According to vdW-DF3-opt2, CdI2-type I2Mn (remark: in its own antiferromagnetic order) has a magnetization M of 0.00 μ_B/atom. According to revTPSS, Ru2Si3 (Pbcn, #60) has an enthalpy of formation of -0.70 eV atom⁻¹. At the vdW-DF2 level, monoclinic O2Zr shows a compression modulus of 179 GPa. Experimentally, it has a bulk modulus of 187 GPa (single crystal, average of single-crystal elastic constants from Brillouin scattering). According to r²SCAN0, GdPd (Cmcm) has a volume of 23.0 Å3/atom. In the lab, it shows a volume of 22.41 Å³/atom (diffraction). According to optB86b-vdW, AsIn has a ν_TO(Γ) of 205 cm⁻¹. In the lab, it shows a zone-centre TO phonon of 217 cm⁻¹ (300 K). According to r²SCAN+rVV10 with independent particles and HSE06's gap, where absorption reaches 1 per μm, CsCeCdSe3 (Cmcm) (on the r2SCAN+rVV10 structure) has a calculated E_g (optical) of 3.77 eV. In the lab, CsCeCdSe3 (Cmcm) shows a band gap of 2.4 eV (orthorhombic). At the revPBE+D3 level, σ-AlTa2 shows an enthalpy of formation of -0.27 eV atom⁻¹. Measurements on AlTa2 (P42/mnm) find a formation enthalpy of -34.2 kJ/mol (298 K, Knudsen effusion mass spectrometry). According to rVV10, CaFe4Sb12 skutterudite has a longitudinal velocity of sound of 4.40 km s⁻¹, a transverse elastic wave velocity of 2.53 km s⁻¹ and a Debye temperature of 289 K.